Calculated properties

[HSE06 hybrid DFT] BaLa₂O₅Zn (I4/mcm), Sr dopant on a Ba site, 1 out of 4: unit-cell edge length a = 6.877 angstrom, unit cell dimension c = 11.55 angstrom, mean distance between the dopant and its 10 nearest neighbours = 2.909 angstrom, change in cell volume per atom = -0.784 %
[r2SCAN meta-GGA] (110)-oriented CoFe surface (Pm3̄m), 9.9 Å slab: density of states within about 0.2 eV of the Fermi energy = 0.412 states/eV per atom, spin polarisation near the Fermi level = -35.93 %, largest on-site spin moment = 3.126 μB, μ_orb of the most magnetic element = 0.055 μB
[N12-SX] GaPdRhZn, slab model of the (110) surface, approximately 8 Å thick, with Sn on the outermost Ga sites: density of states within about 0.2 eV of the Fermi energy = 0.177 states/eV per atom
[BEEF-vdW] (101)-oriented Cu₄RuY₅ surface (P4/mmm), 10.0 Å slab (remark: doubtful: it includes the strain energy of another functional's geometry): γ_surf = 1.46 J/m²
[vdW-DF-C09] (100)-oriented AsTaTe surface (Immm), 3.6 Å slab: density of states within about 0.2 eV of the Fermi energy = 0.800 states/eV per atom
[r2SCAN meta-GGA] CaIrSr₂ (Pnma), Fe dopant on an Ir site, 1 out of 8: ΔE_sub = 2.42 eV
[DFT (PBEsol)] UCu5 (F-43m), neutral U vacancy, 24-atom cell (remark: doubtful): density of states within about 0.4 eV of the Fermi energy = 1.233 states/eV per atom, largest on-site spin moment = 1.485 μB
[TASK] AlIrSc₂ (Fm3̄m), neutral Al vacancy, 32-atom supercell: density of states within about 0.4 eV of the Fermi energy = 0.358 states/eV per atom
[SG4] (112̄0)-oriented As₂Cu₂LaSr surface (P3̄m1), 4.2 Å slab: density of states within about 0.2 eV of the Fermi energy = 0.928 states/eV per atom
[HSE06 hybrid DFT] Ge₆SSe₄Te (P3m1): theoretical max. energy gap near EF = 0.468 eV, theoretical HOMO-LUMO gap = 0.468 eV
[HSE06 hybrid DFT] (010)-oriented Bi₂FeHfO₆ surface (P2₁/c), 12.0 Å slab: net spin moment = 0.40 Bohr magnetons per atom
[HISS] MoSi₂Zr₂ (P4/mbm): cell volume per atom = 16.8 Å^3/atom
[PET-MAD-S 1.6 (machine-learned potential)] tantalum diboride (I4₁/amd): bulk modulus = 248 GPa [experiment: TaB2 (AlB2-type hexagonal, P6/mmm): bulk modulus = 336.3 GPa (powder, equation of state from high-pressure X-ray diffraction)]
[BEEF-vdW] Ag₂Ni₇ (P3̄1m), neutral Ni vacancy (next to 6 Ag and 6 Ni), 27-atom supercell: density of states within about 0.4 eV of the Fermi energy = 1.435 states/eV per atom, spin polarisation near the Fermi level = -67.33 %, largest on-site spin moment = 0.654 μB
[r2SCAN meta-GGA] (112̄0)-oriented lead metastannate surface (R3̄), 10.9 Å slab: ionization potential = 6.47 eV
[HISS] CuS2 (R-3m), (11-20) surface, 12.7 Å film: density of states within about 0.2 eV of the Fermi energy = 0.373 states/eV per atom
[r2SCAN meta-GGA] Ga2AsSb (P21): smallest interatomic separation = 2.603 angstrom
[r2SCAN meta-GGA] Al₂N₅Y₃ (Immm): formation energy from the elements = -1.40 eV atom⁻¹
[r2SCAN meta-GGA] CGeSiSn (Pmm2): unit-cell edge length a = 3.676 angstrom, lattice parameter b = 3.759 angstrom, unit cell dimension c = 10.65 angstrom
[DFT-LDA] C₄SiTi₂W (P3m1) (remark: doubtful: it includes the strain energy of another functional's geometry): formation energy from the elements = 0.05 eV atom⁻¹
[r2SCAN meta-GGA] As₃Ga₅N₂ (C2), neutral Ga interstitial, 30-atom supercell, referenced to the pure elements: formation energy E_f = 3.45 eV
[DFT (PBEsol)] (101̄0)-oriented AlCo₄W surface (P3̄m1), 4.0 Å slab: γ_surf = 2.72 J/m²
[HSE06 hybrid DFT] N₂Sc₂Zr (R3̄m) (remark: doubtful: it includes the strain energy of another functional's geometry): formation energy from the elements = -1.61 eV atom⁻¹
[DFT (PBEsol)] B₂GaInNb₄ (P6̄m2), Pb dopant on an In site, 1 out of 4: ΔE_sub = 0.25 eV
[r2SCAN meta-GGA] HfTiN2 (I41/amd), (001) surface, 4.4 Å film: density of states within about 0.2 eV of the Fermi energy = 0.516 states/eV per atom
[DFT (PBEsol)] Lu₄Na₄S₃Se₅ (Cm): formation energy from the elements = -1.72 eV atom⁻¹
[GAM] HfZr2Se2Te4 (Cm), sheet, 1 layer (remark: doubtful: it includes the strain energy of another functional's geometry): formation energy from the elements = -0.55 eV atom⁻¹
[DFT (PBEsol)] Hf₂SiZn, slab model of the (010) surface, ~9 Å thick, indexed on the ordered crystal's axes, outermost Zn replaced by Cd: workfunction = 4.19 eV
[r2SCAN meta-GGA] N₃Sc₂Y (P3̄m1), neutral N vacancy (next to 6 Sc), 24-atom supercell, referenced to the pure elements: formation energy E_f = 4.05 eV
[HSE06 hybrid DFT] Ag₃Pd₄Te (I4/mmm): density of states within about 0.4 eV of the Fermi energy = 0.340 states/eV per atom
[HSE06 hybrid DFT] F₆MgV (R3̄), neutral F interstitial, 32-atom supercell: density of states within about 0.4 eV of the Fermi energy = 0.000 states/eV per atom, net spin magnetization integrated over the cell = 3 μB, largest on-site spin moment = 0.836 μB
[HSE06 hybrid DFT] CaCl₂O₂Pb₂, neutral Cl vacancy in a sheet, 35-atom supercell: distance between the outermost atomic planes = 4.041 angstrom, avg. 1NN radial relaxation around the defect (+ outward, − inward) = 0.174 angstrom, max. displacement of host atoms = 0.494 angstrom